DFT results

- MgLaPd₂Zn (space group I4̄m2, No. 119), (100)-oriented surface, 6.0 Å thin film: PET-OMat-S (machine-learned potential) surface energy 0.94 J/m²
- Zr₂Ti₂Se₅Te₃ (space group P1, No. 1), neutral Zr-site vacancy (next to 4 Se and 2 Te), 36 atoms per supercell: rVV10 mean outward shift of the defect site's first shell of neighbours -0.075 Å, largest shift of a host atom 0.309 Å
- TiIrO4 (space group Pmn21), neutral Ir-on-Ti antisite, 48-atom cell: hybrid DFT (HSE06) density of states within about 0.4 eV of the Fermi level 0.229 states/eV per atom
- hexagonal perovskite barium nickelate, Al on the Ni site, site fraction 1/6: DFT (r2SCAN) net spin moment of the cell 1 μB, largest spin moment on one atom 0.070 μB
- W2Se3Te (space group P2/m), sheet, 1 layer: r²SCAN+D3(BJ) energy of formation -0.38 eV per atom
- Ca₂VO₄ (space group Pbam, No. 55), (010)-oriented surface, 13.7 Å thin film: DFT (r2SCAN) ionization potential 2.88 eV
- RbMgBO₃ (space group P2₁3, No. 198), neutral Mg-site vacancy, 24 atoms per supercell: LAK net spin moment of the cell 2 μB, largest spin moment on one atom 0.337 μB
- GaBPAs (space group R3m, No. 160), Si on the Ga site, ε_biaxial = -1.2%, strain plane (0001) in the ordered-cell basis, doping level 1/7: DFT (PBEsol) (remark: doubtful) substitution energy 0.66 eV
- tin sesquiselenide (Sn₂Se₃) (space group Pnma, No. 62): hybrid DFT (HSE06) (remark: doubtful: it includes the strain energy of another functional's geometry) energy of formation -0.40 eV per atom
- CdSn₃Se₄ (space group R3̄m, No. 166), (101̄0)-oriented surface, 4.8 Å thin film: HISS calculated band gap 0.96 eV
- Zn₃Ta₂O₈ (space group C2/c, No. 15), Hg on the Zn site (site 2 of 2), site fraction 1/6: DFT (LDA) calculated widest gap near the Fermi level 2.819 eV, calculated gap between filled and empty levels 2.819 eV [measured: undoped Zn3Ta2O8 (C2/c): band gap 4.5 eV (powder, UV-Vis diffuse reflectance)]
- Zr₂TaS₆ (space group C2/m, No. 12): SevenNet-0 (machine-learned potential) (remark: doubtful: it includes the strain energy of another functional's geometry) energy of formation -1.32 eV per atom
- SnGeSi₄ (space group P3m1, No. 156), neutral Si-site vacancy (site 7 of 8), 36 atoms per supercell: BEEF-vdW density of states within about 0.4 eV of the Fermi level 0.147 states/eV per atom
- Ta₂NbAsP₂ (space group Amm2, No. 38), (110)-oriented surface, 9.5 Å thin film: DFT (PBEsol) work function 4.47 eV
- Sr₂Pd (space group Pnma, No. 62), (001)-oriented surface, 9.6 Å thin film: hybrid DFT (HSE06) work function 2.43 eV
- Nb₂Al₃ (space group C2/m, No. 12), (110)-oriented surface, 9.7 Å thin film: optB86b-vdW density of states within about 0.2 eV of the Fermi level 0.615 states/eV per atom
- Sr2Ca (space group I4/mmm), (110) surface, 14.5 Å film: PET-MAD-S 1.6 (machine-learned potential) surface energy 0.42 J/m²
- SnSi₅CGe₅ (space group Pmm2, No. 25), neutral Si-on-Sn antisite, 48 atoms per supercell: DFT (r2SCAN) density of states within about 0.4 eV of the Fermi level 0.086 states/eV per atom
- In₄Ga₂SbP₅ (space group C2/m, No. 12): DFT (r2SCAN) density of states within about 0.4 eV of the Fermi level 0.413 states/eV per atom, energy of mixing from In2GaSb3 and In2GaP3 in the C2/m structure 13.75 meV/atom
- zinc-blende indium nitride, Na on the In site, site fraction 1/16: DFT (r2SCAN) substitution energy 3.51 eV
- AuAg₁₄Zn (space group Amm2, No. 38): HISS density of states within about 0.4 eV of the Fermi level 0.207 states/eV per atom
- Sr₄Mg₂In₆Al₇Cd (space group Amm2, No. 38), middle pair: DFT (r2SCAN) shortest distance between the two Cd atoms 4.606 Å
- In2Te3 (space group R-3c), (0001) surface, 6.7 Å film: DFT (LDA) (remark: doubtful: the gap is so narrow that the bands may be crossed or inverted) calculated smallest direct gap 0.131 eV [measured: bulk In2Te3 (F-43m): smallest direct gap 1.14 eV (298 K)]
- YScSe₂ (space group P3̄m1, No. 164), (101̄0)-oriented surface, 9.9 Å thin film: DFT (r2SCAN) surface energy 0.81 J/m²
- TaVO₅ (space group Pnma, No. 62): hybrid DFT (HSE06) calculated widest gap near the Fermi level 3.647 eV, calculated gap between filled and empty levels 3.647 eV
- PtPd₃Te₅Se₃ (space group P1, No. 1): r²SCAN+D3(BJ) density of states within about 0.4 eV of the Fermi level 0.418 states/eV per atom, energy of mixing from PtPd3Te8 and PtPd3Se8 in the C2/m structure 4.962 meV/atom
- Co₃NiPt₄Se₁₆ (space group P1, No. 1): hybrid DFT (HSE06) calculated band gap 0.00 eV
- AlGa₅PAs₂Sb₃ (space group Cm, No. 8): DFT (PBEsol) energy of mixing from Ga6PAs2Sb3 and Al6PAs2Sb3 in the Cm structure 10.73 meV/atom
- Cd₃HgZnS₅ (space group P1, No. 1), neutral Zn-on-Cd antisite (site 1 of 3), 30 atoms per supercell: DFT (PBEsol) calculated widest gap near the Fermi level 0.729 eV, calculated gap between filled and empty levels 0.729 eV
- HfTiNi₄ (space group F4̄3m, No. 216): MS0 density of states within about 0.4 eV of the Fermi level 0.938 states/eV per atom
- CaAu₂Al (space group R3̄m, No. 166), (112̄0)-oriented surface, 8.9 Å thin film: SG4 work function 3.89 eV
- Ga7AlAs7Sb (space group R3m): DFT (r2SCAN) lattice constant a 4.051 Å, lattice constant c 79.39 Å